DFT results

Within r2SCAN, monoclinic Sc2Ge2Te5 (010) (#8) (11.7-Å-thick slab) is found to have a calculated energy gap of 1.36 eV.
Within r2SCANh, monoclinic InAlGa3Sb5 (#8) is found to have a calculated energy gap of 0.90 eV.
Within HSE06, tetragonal YGeS (101) (#129) (17.2-Å-thick slab) is found to have a calculated energy gap of 0.00 eV.
monoclinic Pb4SSe3 (010) (#12) (6.4-Å-thick slab) was studied in HISS, where its calculated energy gap equals 0.57 eV.
Within HSE12s, monoclinic NaSnF2Br (010) (#11) (8.1-Å-thick slab) is found to have a calculated energy gap of 4.23 eV.
Within HSE06, a (110) film of Sr4Mg3Ag (about 11 Å thick (on the ordered crystal's own axes)) is found to have a calculated energy gap of 0.00 eV.
monoclinic Y2Ag2SeSTe2 (#8) was studied in r2SCAN0, where its calculated energy gap equals 3.26 eV.
hexagonal VIr3 (0001) (#194) (8.6-Å-thick slab) was studied in HSE06, where its calculated energy gap equals 0.00 eV.
Within HSE12s+SOC, a (100) film of TiGeO4 (about 9 Å thick (on the ordered crystal's own axes), with Nb for the outermost Ti) is found to have a calculated energy gap of 0.00 eV.
Within r2SCAN, a thin (001)-oriented layer of Co5Ni2 (approximately 11 Å thick, {210} in cubic notation, with iron replacing the outermost cobalt) is found to have a calculated energy gap of 0.00 eV.
The (110) surface of Hf4RhCu (P4/mmm) (9.0 Å film) was studied in BEEF-vdW, where its calculated energy gap equals 0.00 eV.
tetragonal Mg3Ge2 (#127) was studied in HSE06, where its calculated energy gap equals 0.00 eV.
Within PBEsol0, wurtzite InSb (#186) is found to have a calculated energy gap of 1.15 eV. Experiment gives InSb (F-43m) a band gap of 0.16 eV.
Zr3VSe8 (R-3m) was studied in HSE06+D3(BJ) (remark: doubtful: the run may have ended in a false, metastable or unconverged electronic or spin state), where its calculated energy gap equals 0.00 eV.
An isolated sheet of β-As2Te3 (#166) (2 layers thick) was studied in rVV10, where its calculated energy gap equals 0.36 eV. When bulk As2Te3 (monoclinic, C2/m) is measured, the band gap is 1.0 eV (0 K).
monoclinic BaCuBSe3 (100) (#12) (15.4-Å-thick slab) was studied in PBEsol (remark: doubtful: the cells may differ in a second way, such as a distortion that only some of them made, so their differences needn't come from the stated change), where its calculated energy gap equals 0.44 eV.
tetragonal Nb2Ru3In (110) (#123) (9.0-Å-thick slab) was studied in HISS, where its calculated energy gap equals 0.00 eV.
Within HSE06, rhombohedral Au2AgCuIn (11-20) (#160) (7.4-Å-thick slab) is found to have a calculated energy gap of 0.00 eV.
Within PBEsol, tetragonal Ru2NiGeSi2 (110) (#123) (4.2-Å-thick slab) is found to have a calculated energy gap of 0.00 eV.
Within HISS, monoclinic Be2Zn3SSe4 (010) (#8) (7.6-Å-thick slab) is found to have a calculated energy gap of 4.04 eV.
orthorhombic Ca2LaGaN (#65) was studied in PBEsol, where its calculated energy gap equals 0.00 eV.
orthorhombic CdZn4S2Se3 (100) (#44) (3.9-Å-thick slab) was studied in r2SCAN+D3(BJ)-ATM, where its calculated energy gap equals 2.78 eV.
orthorhombic La4Au3Pb (#25) was studied in HSE06, where its calculated energy gap equals 0.00 eV.
cubic ScAu (110) (#221) (4.7-Å-thick slab) was studied in PBEsol, where its calculated energy gap equals 0.00 eV. Experimentally, bulk ScAu (CsCl type, Pm-3m) has a band gap of 0 eV (a metal, no gap).
Within LDA, monoclinic Sb2WO6 (#12) is found to have a calculated energy gap of 1.26 eV. In experiments on Sb2WO6 (P-1), the band gap is 2.38 eV (nanostructure, UV-vis absorption edge of a suspension).
Within HSE06, tetragonal Ta2WMo (#123) is found to have a calculated energy gap of 0.00 eV.
tetragonal Sn3Ge2Si (100) (#119) (8.6 Å thick hydrogen-passivated film) was studied in HSE06, where its calculated energy gap equals 1.47 eV.
hexagonal BaSr2Au6 (#191) was studied in N12, where its calculated energy gap equals 0.00 eV.
orthorhombic ZrV2Mn (#71) was studied in rev-vdW-DF2, where its calculated energy gap equals 0.00 eV.
tetragonal Rb2TcCl2Br4 (101) (#139) (11.7-Å-thick slab) was studied in r2SCAN, where its calculated energy gap equals 0.00 eV.
orthorhombic Li9Sb2As (#71) was studied in DD-RSH-CAM, where its calculated energy gap equals 1.41 eV.
Within HSE06, tetragonal ThNp3O4Se4 (#107) (remark: doubtful) is found to have a calculated energy gap of 0.00 eV.